{"compound": "barium strontium ruthenium oxide (BaSrRu2O6)", "space_group": "Amm2", "system": "-0.5% biaxial strain in the (010) plane", "method": "PBE", "calculated band gap [eV]": 0.0}
{"compound": "h-BN", "system": "-1% biaxial strain in the (0001) plane", "method": "GW (G0W0 from PBE)", "calculated band gap [eV]": 5.0, "measured": "unstrained BN (hexagonal, P63/mmc): band gap 6.4 eV (approximate)"}
{"compound": "calcium cadmium oxide (CaCd5O6)", "space_group": "P-62m", "method": "HSE06@PBE", "calculated band gap [eV]": 1.4}
{"compound": "α-NaOH", "method": "PBE", "calculated band gap [eV]": 2.9}
{"compound": "tin germanide (SnGe2)", "space_group": "P-6m2", "method": "rSCAN", "calculated band gap [eV]": 0.0}
{"compound": "rosiaite-type PbSb2O6", "method": "HSE06@PBE", "calculated band gap [eV]": 3.3, "measured": "optical gap 3.54 eV (taking the edge as indirect, at an unstated temperature, by diffuse reflectance, on a powder)"}
{"compound": "WTi3S3Se5", "space_group": "Pm", "method": "LDA", "calculated band gap [eV]": 0.0}
{"compound": "Sc2Ge2Te5", "space_group": "P-3m1", "system": "-2% biaxial strain in the (0001) plane", "method": "B3LYP", "calculated band gap [eV]": 1.4}
{"compound": "MgZn3O4", "space_group": "R3m", "system": "-1% biaxial strain in the (10-10) plane", "method": "PBE", "calculated band gap [eV]": 1.0, "measured": "MgZn3O4 (alloy, P63mc): band gap 3.83 eV (film, optical absorption)"}
{"compound": "yttrium indium nitride (YInN2)", "space_group": "C2/m", "method": "HSE06@PBE", "calculated band gap [eV]": 1.5}
{"compound": "Zn2AsH", "space_group": "P4/mmm", "method": "HSE06+SOC", "calculated band gap [eV]": 0.0}
{"compound": "tungsten molybdenum oxide (WMoO6)", "system": "free-standing 2D crystal, -2% biaxial strain in its plane", "method": "HSE06", "calculated band gap [eV]": 2.2}